Within r2SCAN, BaSrTi2O6 (Fm-3m) is found to have a calculated E_g^dir of 2.173 eV. Experimentally, BaSrTi2O6 (alloy, Pm-3m) has a smallest direct gap of 3.96 eV (film, optical transmittance).
trigonal Cu2MgSiO4 (No. 164) was studied in PBE, where its average volume per atom equals 11 A^3/atom.
Within PBEsol+D3(BJ), trigonal ordered In0.5Ga0.5P (No. 156) (-1% uniaxial strain along [0001]) is found to have an energy difference ΔE with respect to the unstrained lattice of 1.039 meV per atom and a tension-positive uniaxial stress of -1.474 GPa.
Within PBE, hexagonal TaMoB4 (No. 187) is found to have a density of electronic states g(E) within roughly 0.4 eV on either side of the Fermi level of 0.251 states/eV per atom.